Calculated properties

According to rev-vdW-DF2, the reaction C2H4* → CH2CH* + H* on Al/Sc-terminated Al3Sc(111) (remark: not checked against measurements) has a ΔrE for separately adsorbed species of 0.20 eV.
According to r2SCAN ΔSCF on r2SCAN+rVV10 geometries, an S atom (bonded to 3 Ru of the surface) of reacted COS (split into CO (on Ru) and S (on Ru)) on bare Ru(0001) (coverage 0.99 per nm²) (remark: its lab check passed, but had no case like this; other products may be lower) has a S 2p3/2 binding energy (referenced to the Fermi level, calibrated to one measured line) of 161.49 eV.
According to r2SCAN + a Boltzmann size-effect model, SrAg5 (P6/mmm) (monocrystalline with (11-20) top facet, current flow in the plane of that facet and normal to [0001], zero surface specularity) (remark: not checked against measurements; its bulk resistivity comes from a calculation that missed its lab check) has an electrical resistivity as a 5 nm thin film at 295 K of 25.9 μΩ-cm, an electrical resistivity as a 10 nm thin film at 295 K of 18.3 μΩ-cm and an electrical resistivity as a 20 nm thin film at 295 K of 14.0 μΩ-cm.
According to rev-vdW-DF2, CH3CH2CHCH2/PtSi(011), Si-terminated, axes b < a < c has a d(C_ads–Si_surf), shortest of 1.94 Å and a max. C-C bond length (adsorbate) of 1.57 Å.
According to r2SCAN-D4/SMD//B3LYP-D4, NH3-mediated water attack that cleaves the Si–C bond of Si(OH)3-CH3 (a molecular model of a low-κ organosilicate) in aqueous solution (3 additional explicit water molecules, 1 M etchant, associative mechanism) (remark: this method missed its lab check) has an activation free energy at 25 °C (largest rise from the reactants or any earlier minimum) of 152.6 kJ mol⁻¹ and a decadic logarithm of the Eyring–Polanyi rate per bond in s⁻¹ at 25 °C with etchant at 1 mol dm⁻³ of -13.9.
At the LC-ωPBE-D3(BJ)/SMD//B3LYP-D4 level, Si–H oxidation in SiH2(GeH3)–H (SiGe cluster model) by H2O2(aq) (3 additional explicit water molecules, 1 M etchant, stepwise oxidation) (remark: this method missed its lab check) shows a Gibbs energy change ΔG for forming the prereaction complex from the separated reactants at 25 °C of 29.0 kJ mol⁻¹, a relative Gibbs energy of the intermediate adduct (25 °C, separated reactants taken as zero) of 106.0 kJ mol⁻¹, a Gibbs free energy of TS2 (H–O bond formation, Si–H and O–O bond cleavage) relative to the separated reactants at 25 °C of 160.8 kJ mol⁻¹ and a ΔGPC relative to isolated reactants (T = 25 °C) of -393.6 kJ mol⁻¹.
At the PBEsol on rescaled r2SCAN geometries level, a freestanding 0.78-nm-thick (001)-oriented thin film of molybdenum disilicide (MoSi2) (I4/mmm) (slab of 6 atomic planes cleaved to leave Si 1.29 Å above the underlying Mo plane on each face, conduction along [010] at 300 K) (remark: not checked against measurements; very sensitive to the Fermi level) shows a ballistic conductance per width G/W at -0.2 eV relative to the Fermi level of 8.07 G₀/nm, a ballistic conductance per width G/W at -0.1 eV relative to the Fermi level of 5.61 G₀/nm, a ballistic conductance per width G/W at +0.1 eV relative to the Fermi level of 6.36 G₀/nm and a ballistic conductance per width G/W at +0.2 eV relative to the Fermi level of 7.36 G₀/nm.
According to CCSD(T)//ωB97X-D3(BJ), dissociative electron ionisation of isolated Y(SH) (products: Y, SH⁺, 2 e⁻) (remark: not checked against measurements; an atom's spin-orbit lowering may be too small) has a thermochemical threshold at 0 K of 14.28 eV.
At the RPBE//rev-vdW-DF2 level, fcc palladium hydride (remark: not checked against measurements; counts from a falsely ferromagnetic state of an element; has imaginary modes) shows a ΔfH at T = 298 K, harmonic, referenced to Pd(s) + H2(g) at p(H2) = 1 bar of -0.033 eV per atom.
At the r2SCAN-D4//ωB97X-D3(BJ) level, the electron-attachment-induced fragmentation of vapor-phase CuHF into CuF⁻ and neutral H (remark: not checked against measurements) shows a thermochemical threshold at 0 K of 0.61 eV.
At the r2SCAN+rVV10 level, the reaction O-ZrCl3* + H → O-ZrCl2* + HCl (ligand's removal by a hydrogen atom; following O-H* + ZrCl4 → O-ZrCl3* + HCl; the grafted Zr is bonded to one O and one OH of the surface) on α-cristobalite SiO2(101) surface with 4.9 single silanol groups/nm² (1.63 nm² supercell) (remark: charges from the smooth valence density) shows a Bader partial charge q of the Zr reaction center in the transition state of 2.40 e, a Bader partial charge q of the Cl reaction center in the transition state of -0.52 e and a Bader partial charge q of the H reaction center in the transition state of 0.05 e.
At the GGA-PBEsol level, an indium-vacancy complex (InW–VW) in tungsten (W) (most stable configuration on the diffusion path) (remark: this method missed its lab check) shows a lowest principal value of the force dipole tensor (positive when it dilates the crystal) of -10.1 eV, a P2, elastic dipole tensor eigenvalue with P1 ≤ P2 ≤ P3 (positive for expansion) of -2.0 eV and a highest principal component of the elastic dipole tensor, P_max (positive for expansion of the host) of -2.0 eV.
According to r2SCAN ΔSCF on r2SCAN+rVV10 geometries, an F atom (in BF2; bonded to B; one of 2 alike) of reacted BF3 (split into BF2 (on Si) and F (on Si)) on p(2×2) asymmetric-dimer reconstruction of clean Si(100) (at a coverage of 0.85/nm²) (remark: its lab check passed, but had no case like this; other products may be lower) has a F 1s binding energy (referenced to the vacuum level of the adsorbate-free surface, calibrated to one measured line) of 691.91 eV.
According to BEEF-vdW on rescaled rev-vdW-DF2 geometries, Al in place of one Co atom 2.1 Å below the Al/Co-terminated CoAl(110) surface (remark: the same calculation in rev-vdW-DF2 missed its lab check on pure metals) has an Al-for-Co substitutional energy E_subst (reference states: pure solid Al, pure ferromagnetic solid Co) of 0.93 eV and a segregation energy relative to the equivalent site 4.1 Å below the surface (negative if this site is favored) of -0.78 eV.
When LiCu2Si (Fm-3m) is measured, a = 5.776 Å (diffraction). According to GGA-PBEsol, LiCu2Si (Fm-3m) has a cell parameter a of 5.6798 Å.
According to CCSD(T)//ωB97X-D3(BJ), dissociative electron capture by gaseous MoOCl(NH2) to give MoO(NH2) + Cl⁻ (remark: not checked against measurements; some of this molecule's thresholds have a large triples correction; a ground state's spin is unsure) has a thermochemical threshold at 0 K of 0.86 eV.
According to r²SCAN, tantalum vacancy migration in tantalum diboride (TaB2) (P6/mmm) (diffusion of the material's own atoms) has a defect relaxation volume in the ground state of -4.4 Å^3 and a saddle-point relaxation volume of 3.5 Å^3.
At the r2SCAN+rVV10 level, polar orthorhombic (Pca21) HfO2 ((001) film at +2% biaxial strain, uniform polarization reversal through the tetragonal structure) (remark: this method missed its lab check; the tetragonal structure is no minimum here, so the path may pass by others; real films switch at far lower fields) shows a forward intrinsic coercive field (maximum-slope estimate from the switching path) of 16.8 MV/cm and an intrinsic switching field from the maximum slope of the energy path, backward of 17.2 MV/cm.
At the ωB97M-V without VV10//ωB97X-D3(BJ) level, gaseous TiCl4(SMe2) (name: tetrachloro(dimethyl sulfide)titanium) shows a magnitude of the dipole moment of 5.15 D.
At the rev-vdW-DF2 level, the reaction Al3Sc(s) + AlI3(g) → ScI3(s) + 4 Al(s) (remark: this method missed its lab check, putting depositions too far uphill) shows a ZPE-uncorrected reaction energy (electronic energies only) of -1.68 eV, a reaction Gibbs energy at 200 °C with all gaseous species at partial pressures of 1 bar of -0.82 eV, a reaction Gibbs energy at 300 °C with all gaseous species at partial pressures of 1 bar of -0.65 eV and a reaction Gibbs energy at 400 °C with all gaseous species at partial pressures of 1 bar of -0.49 eV.
According to collision-limit rate theory on ωB97M-V//ωB97X-D3(BJ), the vapor-phase conversion of HfF4 and AlH3 into HfHF3 and AlH2F by exchange of ligands (remark: not checked against measurements; no saddle was found, and the real rate may be far lower; the pair may be trapped as a complex) has a common logarithm of an upper bound on the second-order rate coefficient in cm³ molecule⁻¹ s⁻¹ at 100 °C in the infinite-pressure limit of -11.6, a common logarithm of an upper bound on the second-order rate coefficient in cm³ molecule⁻¹ s⁻¹ at 200 °C in the infinite-pressure limit of -10.8, a common logarithm of an upper bound on the second-order rate coefficient in cm³ molecule⁻¹ s⁻¹ at 300 °C in the infinite-pressure limit of -10.4 and a common logarithm of an upper bound on the second-order rate coefficient in cm³ molecule⁻¹ s⁻¹ at 400 °C in the infinite-pressure limit of -10.0.
According to r²SCAN, the oxygen-silicon pair (ON–SiN) in β-silicon nitride (charge -2, on the N site with 3 Si at 1.73 to 1.74 Å, atom: O with 2 Si at 1.63 to 1.64 Å, part of the defect) has an O Bader charge q (ground state) of -1.66 e.
According to GGA-PBEsol, La5Pb3P (P63/mcm) (r2SCAN-optimized geometry) (remark: its Fermi surface is small, so slight doping could change this greatly) has a G/A (ballistic) across (0001) of 0.0569 ×10¹⁵ S/m², a G/A (ballistic) across (10-10) of 0.0400 ×10¹⁵ S/m², a G/A (ballistic) across (11-20) of 0.0402 ×10¹⁵ S/m² and a G/A (ballistic) across (10-11) of 0.0528 ×10¹⁵ S/m².
According to a collision-limit estimate on CCSD(T)//PBE0-D3(BJ), the gas-phase reaction Cu(nacnac)(NCMe) → Cu(nacnac) + MeCN (NCMe: acetonitrile, nacnac: N,N'-dimethyl-2,4-pentanediiminato) (remark: not checked against measurements) has an upper limit of log10 k∞ (k∞ in s⁻¹) at 200 °C of 8.4, an upper limit of log10 k∞ (k∞ in s⁻¹) at 300 °C of 9.9 and an upper limit of log10 k∞ (k∞ in s⁻¹) at 400 °C of 10.9.
According to r2SCAN+rVV10, single Mo atom on freestanding monolayer h-BN with a tetravacancy (one N and its three nearest neighbours missing) (at its landing site) has a Mo Bader charge of 1.82 e, a site-projected moment of Mo (Hirshfeld scheme) of 2.09 Bohr magnetons, a total spin moment M_tot of 2 Bohr magnetons, a distance of closest approach between Mo and N atoms of 2.03 Å and a distance of closest approach between Mo and B atoms of 2.51 Å.
According to r²SCAN, Ba/Nb co-doped tetragonal ZrO2 (P42/nmc) with 3.12% Ba and 6.25% Nb on the cation sites (fully relaxed, single Zr29Nb2BaO64 SQS) (remark: the same calculation in r2SCAN+rVV10 missed its lab check; the tetragonal cell is distorted, and is tetragonal only on average; the cell is held, and may deform if free) has a direction-averaged clamped-strain static permittivity of 46.9, a lowest eigenvalue of the clamped static dielectric tensor of 20.4, an intermediate principal value of the clamped static dielectric tensor of 57.2 and a largest eigenvalue of the static dielectric tensor at fixed strain of 63.1.
At the LDA level, anatase-phase TiO2 in which 1 Sc and 1 Ta replace Ti atoms in a cell of 8 formula units (minimum-energy configuration among those examined, no residual stress, sp. gr. P-42m, anatase parent-cell axes (a ≤ b)) (remark: the same calculation in r2SCAN+rVV10 missed its lab check) shows a frequency of the a-polarised soft phonon of 100 cm^-1, a frequency of the soft mode polarized along b of 100 cm^-1, a polar soft-mode frequency ωSM along c of 355 cm^-1, an a-axis soft-mode contribution normalized to the a-axis ionic dielectric constant of 0.32, a fractional soft-mode contribution to ε_ion along b of 0.32 and a fractional soft-mode contribution to ε_ion along c of 0.36.
At the ωB97M-V/SMD//B3LYP-D4 level, the intermediate in the aqueous cleavage of the Si-H bond of SiH-H on an edge of a ten-atom cage cut from silicon and capped with H, as on a (100) face (a cluster model of silicon) by F⁻ (3 further explicit waters, etchant at 1 mol/L, associative path; at this point: adduct) shows a WBI of the Si–H bond to the leaving group of 0.92, an IAO partial charge of the central Si of 0.49 e, a partial charge on the leaving hydrogen from intrinsic atomic orbital analysis of -0.15 e and a Wiberg bond index of the newly formed Si–F bond of 0.23.
At the rev-vdW-DF2 level, the decomposition of surface-bound Rh(CH2CHCHCH2) to surface-bound Rh(CH2CHCCH2) and hydrogen adatom on Rh(111) (remark: this method missed its lab check) shows an activation barrier relative to the adsorbed reactant of 0.59 eV.
At the ωB97M-V//ωB97X-D3(BJ) level, the dissociation of VCl3(SH)⁺ into VCl3 and SH⁺ in the gas phase (remark: not checked against measurements; unsure, as CCSD(T) disagrees) shows a dissociation energy at 0 K of 3.15 eV.
According to rev-vdW-DF2//r2SCAN+rVV10, SiH4 adsorbed on hydroxylated hexagonal La2O3(0001), with 10.0 OH per nm² (coverage 0.83 per nm², intact) (remark: not checked against measurements; one of several forms of this termination; the surface is metastable, as it has a lower form) has an Ead (negative values indicate attraction to the surface) of -0.25 eV.
According to ωB97X-D3(BJ), gaseous TaHCl2⁻ (quartet, anion of: dichlorohydridotantalum) (remark: a ground state's spin is unsure) has an energy of zero-point vibrations of 0.178 eV.